Compound, Space group, Case, Theory, Result, measured
Ag3 Al1 Ga2 O6, C2/m, -, evGW0@PBEsol, calculated minimum direct band gap 2.424 eV, -
Ag2 Cl3 Na1, Immm, -, GAM, calculated minimum direct band gap 2.357 eV, -
chalcopyrite AgGaS2, I-42d, -, HSE06, calculated minimum direct band gap 2.273 eV, band gap 2.76 eV (298 K)
chalcopyrite silver indium telluride, -, -0.8% (100) biaxial strain, HSE06, calculated minimum direct band gap 0.987 eV; energy relative to the unstrained structure 0.589 meV per atom; direction-averaged in-plane stress σ_ip (positive for tension) -0.348 GPa, "unstrained AgInTe2 (I-42d): smallest direct gap 1.12 eV (300 K, absorption)"
As1 Cs1 Sr1, P4/nmm, -, HSE06, calculated minimum direct band gap 1.806 eV, -
monoclinic scandium oxyfluoride, P2₁/c, -, HSE06, calculated minimum direct band gap 6.587 eV, -
Br1 H1 I1 Li1, Pm, -, DD-RSH-CAM, calculated minimum direct band gap 6.257 eV, -
Co1 Nb1 Si1, F-43m, -, HSE06, calculated minimum direct band gap 1.915 eV, -
pyrite-type platinum pernitride, -, -, N12, calculated minimum direct band gap 1.707 eV, -
Br1 Fr6 I1 O2, P-6m2, -, HSE06, calculated minimum direct band gap 2.403 eV, -
Li1 Se2, P2₁/c, -, r2SCANh, calculated minimum direct band gap 1.084 eV, -
zinc-blende ZnO, -, -, r2SCAN, calculated minimum direct band gap 1.129 eV, band gap 3.27 eV (zinc blende)
Ag1 Na2 O2 Rb1, Pnnm, -, r2SCAN0, calculated minimum direct band gap 4.160 eV, -
WMo2Si6, C222, -, SCAN, calculated minimum direct band gap 0.748 eV, -
strontium orthostannate, Cmce, -, AM05, calculated minimum direct band gap 3.118 eV, "optical gap 4.6 eV (roughly, at an unstated temperature, by optical absorption)"
MgSrNF, R3m, -, DD-r2SCANH, calculated minimum direct band gap 3.362 eV, -
Bi1 Lu2 O6 Sb1, R3, +1% (0001) biaxial strain, HSE06, calculated minimum direct band gap 4.274 eV, -
ordered Mg₀.₇₅Zn₀.₂₅O, P3m1, uniaxial strain ε = -1% along [0001], PBEsol0, calculated minimum direct band gap 4.498 eV, -
Mg6 O3 S1 Se2, P1, 3 GPa, r2SCAN+D3(BJ)-ATM, calculated minimum direct band gap 3.499 eV, -
ordered Sr₀.₇₅Ca₀.₂₅O, Pm-3m, -, HSE06, calculated minimum direct band gap 4.862 eV, -
Cd2 Mg3 Se6 Zn1, P1, -, r2SCAN0, calculated minimum direct band gap 3.582 eV, -
silica, Pna2₁, -, HSE06, calculated minimum direct band gap 7.625 eV, "SiO2 (P42/mnm): optical gap 8.75 eV (single crystal, 290 K, optical absorption threshold)"
hexagonal cadmium selenide, -, -0.5% (10-10) biaxial strain, r2SCAN0, calculated minimum direct band gap 2.491 eV, "unstrained CdSe (α, P63mc): band gap 1.74 eV (298 K)"
Ga2 In1 N3, P3m1, -1.2% (0001) biaxial strain, HSE06, calculated minimum direct band gap 1.575 eV, -
Bi1 O1 Se1, I4/mmm, -, AM05, calculated minimum direct band gap 0.534 eV, -
Ge2 Se8 Si1 Sn1, P-4, -, HSE06, calculated minimum direct band gap 2.381 eV, -
InAl3N4, Pm, -, r2SCANh, calculated minimum direct band gap 3.320 eV, -
SrPbF6, Fm-3m, -, HSE06, calculated minimum direct band gap 6.184 eV, -
Mg2AgGaSe4, I-42m, +1.12% shear strain between [100] and [001], HSE06, calculated minimum direct band gap 2.479 eV, -
Rh1 Sb1 Zr1, F-43m, +1% (110) biaxial strain, SCAN+rVV10, calculated minimum direct band gap 2.151 eV, -
AlB2P2As, I-4m2, -1.5% biaxial strain in the (100) plane, PBEsol, calculated minimum direct band gap 0.318 eV, -
Al4 As1 P2 Sb1, R3m, +1.5% (0001) biaxial strain, r2SCAN50, calculated minimum direct band gap 3.563 eV, -